DFT results

compound  symmetry  method  result  observed
WVCsO<sub>6</sub>  P2<sub>1</sub>/m  r²SCAN  shear modulus 41 GPa; Young's modulus 104 GPa  -
Al<sub>2</sub>CuCl<sub>7</sub>  Cc  r²SCAN+rVV10  net magnetic moment 0.00 μB/atom  -
Li2Mg3Zn2P4  P-42m  r²SCANh  theoretical band gap 0.42 eV  -
CoSrKF<sub>6</sub>  C2/m  r²SCAN+U  density 4.04 g/cm³; energy above competing phases 43 meV/atom  -
ZrAuGa  F-43m  r²SCAN  net magnetic moment 0.00 μB/atom  -
Sc4Ru7SiAs5  I4mm  a learned potential, Reuss's bound at 300 K, on a structure that the potential relaxed and DFT didn't  Reuss bulk modulus at 300 K by a learned potential 180 GPa  -
orthorhombic lanthanum indium oxide  -  GGA-PBE  net magnetic moment 0.00 μB/atom  -
LiRh4SbAs2  P4/mmm  r²SCAN  density 8.27 g/cm³; energy above competing phases 53 meV/atom; cohesive energy 4.49 eV/atom; states at Fermi level 0.22 per eV per atom  -
CrNaK<sub>2</sub>F<sub>6</sub>  Fm-3m  GGA-PBE  net magnetic moment 0.00 μB/atom  -
TiMnCs<sub>2</sub>Br<sub>6</sub>  P4/mmm  r²SCAN+U+rVV10  net magnetic moment 0.00 μB/atom  -
FeSr<sub>2</sub>SbO<sub>6</sub>  I4/m  r²SCAN  theoretical band gap 1.59 eV  -
GaPt<sub>2</sub>La  Cmcm  GGA-PBE  bulk modulus 115 GPa  -
dilead trioxide  P6<sub>3</sub>22  HSE  theoretical band gap 2.74 eV  -
La2AuNBr2  Ibam  r²SCAN  net magnetic moment 0.00 μB/atom  -
Ni<sub>3</sub>GeBiS<sub>2</sub>  R-3m  r²SCAN  theoretical band gap 0.00 eV  -
CrMnBa<sub>2</sub>O<sub>6</sub>  Fm-3m  r²SCAN+U  density 6.61 g/cm³; energy above competing phases 131 meV/atom; states at Fermi level 0.24 per eV per atom  -
Sn<sub>2</sub>Ba  P-3m1  GGA-PBE  density 5.70 g/cm³; energy above competing phases -14 meV/atom; cohesive energy 3.34 eV/atom; states at Fermi level 0.06 per eV per atom  -
MgPt3O6  Cmmm  r²SCAN+rVV10  volume 11.1 Å³/atom  -
CaSr<sub>2</sub>AsN  Imma  r²SCAN+rVV10  volume 24.3 Å³/atom  -
AuSmBaSe<sub>3</sub>  Cmcm  GGA-PBE  density 7.16 g/cm³; energy above competing phases 4 meV/atom  -
germanium ditelluride  I-42d  r²SCAN+rVV10  volume 33.8 Å³/atom  -
Tb2NiSb4  P-4m2  r²SCAN  formation energy -0.85 eV/atom  -
Hg<sub>3</sub>Tl<sub>2</sub>S<sub>4</sub>  P3m1  GGA-PBEsol  theoretical band gap 0.12 eV  Hg3Tl2S4 (C2/c): optical gap 2.05 eV (at an unstated temperature)
LiVN2  R-3m  r²SCAN+rVV10  density 4.12 g/cm³; energy above competing phases 86 meV/atom; cohesive energy 5.02 eV/atom  -